Computed values

- CdSn2P2 (I41/amd): r²SCAN average volume per atom 27.6 Å^3/atom
- Sr4C13P2 (P-3): r²SCAN+rVV10 average volume per atom 15.3 Å^3/atom
- Pd₄PtInP (P4/mmm): r²SCAN average volume per atom 15.6 Å^3/atom
- GaSnO(BO₃) (Pnma): r²SCAN+rVV10 average volume per atom 12.2 Å^3/atom
- Li₂PtSn (F4̄3m): r²SCAN average volume per atom 15.7 Å^3/atom
- GeBrCl (Pc): optB86b-vdW average volume per atom 28.0 Å^3/atom
- potassium hydrogen sulfide (R3m): r²SCAN average volume per atom 23.1 Å^3/atom
- Li₂Be₃Si (P312): r²SCAN average volume per atom 13.2 Å^3/atom
- double perovskite Ca₂TiSiO₆: r²SCAN average volume per atom 10.2 Å^3/atom [experimental value: volume 10.17 Å³/atom (diffraction)]
- Zr₅Rh₃H (P6₃/mcm): r²SCAN average volume per atom 17.2 Å^3/atom
- RbAlSi₂O₆ (P2₁): r²SCAN average volume per atom 15.5 Å^3/atom
- Ac₂CuSe (Cmcm): r²SCAN average volume per atom 30.8 Å^3/atom
- KPdH₄ (P4/mmm): r²SCAN+rVV10 average volume per atom 10.8 Å^3/atom
- Hg₃(SCN)₂ (C2/m): r²SCAN+D4 average volume per atom 21.9 Å^3/atom
- BiSbTe (P3m1): r²SCAN+rVV10 average volume per atom 33.4 Å^3/atom
- sulvanite-type copper tantalum selenide (P4̄3m): HSE average volume per atom 23.8 Å^3/atom
- Pb₂TeO₅ (C2/c): r²SCAN average volume per atom 14.8 Å^3/atom [experimental value: volume 14.66 Å³/atom (diffraction)]
- RbZnAlP2 (P63mc): r²SCAN average volume per atom 22.9 Å^3/atom
- δ-tantalum nitride: r²SCAN average volume per atom 10.6 Å^3/atom [experimental value: TaN (P6/mmm): volume 11.28 Å³/atom (diffraction)]
- LiTi₂N₃ (P3̄m1): r²SCAN+D4 average volume per atom 9.5 Å^3/atom
- Y₂RuRhI (P6₃mc): r²SCAN+rVV10 average volume per atom 25.8 Å^3/atom
- Dy4Rh5Bi4 (P-43m): r²SCAN average volume per atom 22.5 Å^3/atom
- Li3YN2 (P-3m1): r²SCAN average volume per atom 9.8 Å^3/atom
- WBeB (I4₁md): r²SCAN average volume per atom 9.2 Å^3/atom